{"formula": "chalcopyrite silver aluminum selenide", "sg": "I-42d, no. 122", "xc": "DFT (r2SCAN)", "threshold energy for strong absorption (10 per micrometer) [eV]": 3.297, "reflectance (589 nm) [%]": 21.80, "refractive index n (λ = 589 nm)": 2.747, "optical constant k at λ = 589 nm": 0.105, "refractive index n (λ = 193 nm)": 2.488, "optical constant k at λ = 193 nm": 1.620, "experiment": "refractive index = 2.47 (chalcopyrite)"}
{"formula": "MnPd2Al4", "sg": "R-3m", "case": "spins alternating (10-11) planes", "xc": "hybrid DFT (HSE06)", "net spin moment [μB/atom]": 0.00}
{"formula": "intermetallic Pt2Ni3Al5", "sg": "P2/m, no. 10", "case": "+2.4% uniaxial strain along [001]", "xc": "DFT (r2SCAN)", "longest Pt–neighbour distance in the first coordination sphere [Å]": 3.089, "average transverse strain [%]": -0.941}
{"formula": "ordered Mo0.75W0.25S3", "sg": "Cm, no. 8", "xc": "vdW-DF-cx", "calculated direct band gap [eV]": 0.636}
{"formula": "SnGe5SeTe5", "sg": "Pm, no. 6", "xc": "GW (G₀W₀@r2SCAN)", "calculated VBM–CBM gap [eV]": 0.60}
{"formula": "AlB2-type chromium diboride", "case": "+2% biaxial strain in the (0001) plane", "xc": "DFT (LDA)", "DOS within ~0.2 eV of E_F [states/eV per atom]": 0.857, "⟨v_F⟩ [10⁵ m/s]": 2.793, "spin polarisation of the electronic states near the Fermi level [%]": 15.93, "maximum local spin moment [Bohr magnetons]": 0.130, "experiment": "unstrained CrB2 (hexagonal C32 (AlB2-type), P6/mmm): ordered moment = 0.5 μB (single crystal, for Cr, neutron scattering)"}
{"formula": "KMgBiI6", "sg": "P312", "xc": "DFT (PBEsol)", "lowest q = 0 optical phonon frequency ν_opt (minus sign if imaginary) [cm⁻¹]": 18.73, "relative permittivity ε_r (electronic contribution, averaged over directions)": 4.503, "direction-averaged n(0)": 2.122, "refractive index difference n_e − n_o": -0.245}
{"formula": "potassium indium sulfide KInS2", "sg": "Pna21, no. 33", "case": "-1% biaxial strain in the (100) plane", "xc": "hybrid DFT (HSE06)", "calculated direct band gap [eV]": 3.215}
{"formula": "intermetallic BaCuZn2", "sg": "Cmcm, no. 63", "xc": "PET-OMat-S (machine-learned potential)", "V/N [Å^3/atom]": 23.3}
{"formula": "ZnCrO2", "sg": "Cmmm", "xc": "DFT (PBEsol)", "volumetric mass density [g/cm3]": 5.947, "mean nearest-neighbour distance [Å]": 2.027, "cell parameter a [Å]": 5.629, "b lattice parameter [Å]": 10.16, "unit-cell edge length c [Å]": 2.917, "mean distance d_avg of the 6 nearest atoms from the Cr site [Å]": 2.198}
{"formula": "intermetallic Hf5MoCo4", "sg": "P4/mmm, no. 123", "case": "+1.5% shear strain between [100] and [001]", "xc": "DFT (LDA)", "DOS within ~0.2 eV of E_F [states/eV per atom]": 1.006, "spin polarisation of the electronic states near the Fermi level [%]": -1.88, "maximum local spin moment [Bohr magnetons]": 0.505}
{"formula": "Sc5PSe4", "sg": "I4/m, no. 87", "case": "-0.8% uniaxial strain along [100]", "xc": "vdW-DF-cx", "DOS within ~0.2 eV of E_F [states/eV per atom]": 0.501}